DFT results

A two-dimensional (2D) nanosheet of Bi2O2BrI (P4mm, no. 99) (1 ML) was studied in HSEsol, where its calculated band gap equals 2.2 eV. In experiments on bulk Bi2O2BrI (alloy, P4/nmm), the band gap is 1.81 eV (diffuse-reflectance absorption edge). A Fe-on-Rh substitution in Ca4RhAg3 (R-3m, no. 166) (1/4 substitution) was studied in PBEsol (remark: doubtful), where its substitution energy equals 2.4 eV. Within PBEsol, the (100) ZrMnPt2 surface (I-4m2, no. 119) (3.9 Å thick) is found to have a density of states within about 0.2 eV of the Fermi level of 1.003 states/eV per atom, a spin polarisation near the Fermi level of -36.35 % and a largest spin moment on one atom of 4.153 μB. An In-on-Pb substitution in SrCaPb (Pnma, no. 62) (1/8 substitution) was studied in HSE06 (remark: doubtful: the moment doesn't fit the electron count, so bands are partly filled on this k-mesh), where its calculated gap between filled and empty levels equals 0.000 eV, its net spin moment of the cell equals 0.750 μB and its largest spin moment on one atom equals 0.191 μB. Within PET-OMAD-S (machine-learned potential), KNa2VSe4 (I-42m) is found to have an energy of formation of -0.9 eV per atom. the (10-10) Hf5In surface (P-62m, no. 189) (4.7 Å thick) was studied in r2SCAN+D3(BJ) (remark: doubtful: it includes the strain energy of another functional's geometry), where its surface energy equals 2.4 J/m². Within HSE06, a Se-on-As substitution in InGa3P2As2 (Amm2, no. 38) (1/8 substitution) is found to have a calculated widest gap near the Fermi level of 1.127 eV and a calculated gap between filled and empty levels of 0.000 eV. Within r2SCAN, the (010) ordered In0.25Al0.75P surface (Cm, no. 8) (3.9 Å thick) is found to have an ionization potential of 6.1 eV.